Calculated properties

With rSCAN, we obtain for IrNiSi2 (space group Pmn21) (under biaxial strain of -1.5% in the (001) plane) a density of electronic states g(E) within roughly 0.2 eV on either side of the Fermi level of 0.159 states/eV per atom.

With HSE03, we obtain for CdSnPbCl6 (space group P312) a calculated minimum direct band gap of 2.468 eV.

With rev-vdW-DF2, we obtain for Si3C2 (space group R3m) (under biaxial strain of -1.5% in the (0001) plane) an a-axis lattice constant of 3.081 angstrom, a cell length c of 42.65 angstrom, a ρ of 3.077 g cm⁻³, an average distance from each atom to its closest neighbor of 1.924 angstrom, a shortest C–neighbor distance in the first coordination shell of 1.619 angstrom and a maximum first-shell C–neighbour separation r_max of 1.902 angstrom.

With r2SCAN, we obtain for In4Sb2STe8 (space group C2/m) (with the lattice vectors of Bi4Sb2STe8) a calculated energy band gap of 0.00 eV.

Calculations on Ge2BiSbS5 (space group Cm) (under uniaxial strain of -1.5% in the [001] direction) with r2SCAN yield a maximum first-shell Ge–neighbour separation r_max of 3.450 angstrom and an avg. transverse strain ε_T of 0.380 %.

With PBEsol, we obtain for Ga4N3F3 (space group C2) a ρ of 5.827 g cm⁻³, an average distance from each atom to its closest neighbor of 1.948 angstrom, an a-axis lattice constant of 9.693 angstrom, a b-axis length of 4.813 angstrom, a cell length c of 5.356 angstrom and a ∠(a, c) of the conventional cell of 120.5 degrees.

When BaCd2P2 (P-3m1) is measured, a = 4.402 Å (powder, Guinier X-ray diffraction). Calculations on BaCd2P2 (space group P-3m1) with PBE yield a ρ of 5.370 g cm⁻³, an average distance from each atom to its closest neighbor of 2.807 angstrom, an a-axis lattice constant of 4.457 angstrom, a cell length c of 7.623 angstrom and an avg. NN distance at the P site (4 neighbors) of 2.712 angstrom.

In experiments on unstrained LiF (rock salt, Fm-3m), the band gap is 13.7 eV (mostly low-temperature values). With GW (G0W0 from PBE), we obtain for LiF (space group Fm-3m) (under biaxial strain of +1% in the (001) plane, other dimensions fixed) a calculated minimum direct band gap of 13.13 eV.

When Fe (Im-3m) is measured, the volume is 11.78 Å³/atom (298 K, diffraction). Calculations on hcp Fe with r2SCAN yield a V/N of 9.9 Å³ per atom.

Calculations on tetragonal ZrAl3 (under biaxial strain of +2% in the (001) plane, other dimensions fixed) with SevenNet-l3i5 (machine-learned potential) yield a strain energy of 9.681 meV atom⁻¹ and an average in-plane normal stress (+ tensile, − compressive) of 4.222 GPa.

Experimentally, Pb2SO5 (C2/m) has a volume of 15.61 Å³/atom (diffraction). With PBE, we obtain for Pb2SO5 (space group C2/m) a V/N of 16.7 Å³ per atom.

With PBEsol, we obtain for Ca2CuO2Cl2 (space group I4/mmm) (under biaxial strain of +1.2% in the (001) plane) a density of electronic states g(E) within roughly 0.2 eV on either side of the Fermi level of 0.134 states/eV per atom, a strain energy of 2.716 meV atom⁻¹ and an average in-plane normal stress (+ tensile, − compressive) of 2.377 GPa.